Calculated properties

Calculations on ilmenite FeO3Ti with B3LYP yield a compression modulus of 164 GPa. Experimentally, FeO3Ti (R-3) has a bulk modulus of 177 GPa (ilmenite, isothermal, K' fixed at 4, high-pressure X-ray diffraction).
With LDA, we obtain for alpha-Cr a compression modulus of 303 GPa. Experimentally, it has a bulk modulus of 162 GPa (bcc, 298 K, from elastic constants).
With HSEsol, Reuss's bound, as under hydrostatic pressure, we obtain for C2CeNi (#38) a compression modulus of 140 GPa.
Calculations on spinel MnFe2O4 (Fd-3m) with HSE06+D3 (remark: D3 may have made this false) yield a compression modulus of 182 GPa. As measured, it has a bulk modulus of 185 GPa (spinel).
With vdW-DF2, we obtain for Rh (#225) a compression modulus of 192 GPa. Measurements on it find a bulk modulus of 270.4 GPa (298 K, isothermal).
Calculations on tetragonal Mo2N with r²SCAN+rVV10 yield a compression modulus of 326 GPa. Experiment gives Mo2N (phase not stated) a bulk modulus of 301 GPa.
With r²SCAN+D4, we obtain for Li (#229) a compression modulus of 13 GPa. When it is measured, the bulk modulus is 11.6 GPa (bcc, 298 K).
With r2SCAN, we obtain for rock-salt SnTe (Fm-3m) a compression modulus of 44 GPa. In experiments on SnTe (Fm-3m), the bulk modulus is 45.7 GPa (cubic, single crystal, 80 K, from single-crystal elastic constants).
Calculations on GaLiO2 (#33) with r²SCAN+D4 yield a compression modulus of 98 GPa.
Calculations on theta-Al2Cu (#140) with PET-OMat, Reuss's bound at 300 K, on a structure that the potential relaxed and DFT didn't yield a compression modulus of 91 GPa. Experiment gives it a bulk modulus of 117 GPa (powder, equation of state fit).
With vdW-DF2, we obtain for cubic BaO3Zr a compression modulus of 141 GPa.
Calculations on dolomite (C2CaMgO6) with optB88-vdW yield a compression modulus of 96 GPa. Experiment gives C2CaMgO6 (R-3) a bulk modulus of 94.8 GPa (Voigt-Reuss-Hill average of ultrasonic constants).
With PBE+D3, we obtain for lillianite (Bi2Pb3S6) a compression modulus of 54 GPa.
With BLYP, we obtain for strontianite (CO3Sr) (#62) a compression modulus of 54 GPa. As measured, CO3Sr (Pnma) has a bulk modulus of 62 GPa (powder, high-pressure X-ray diffraction).
With r²SCAN, Reuss's bound at 300 K, we obtain for bcc Ta a compression modulus of 198 GPa. Experimentally, it has a bulk modulus of 196 GPa (298 K).
With vdW-DF2, we obtain for CsCl-type AgLa a compression modulus of 45 GPa. Experimentally, AgLa (Pm-3m) has a bulk modulus of 48.9 GPa (270 K, from measured elastic constants).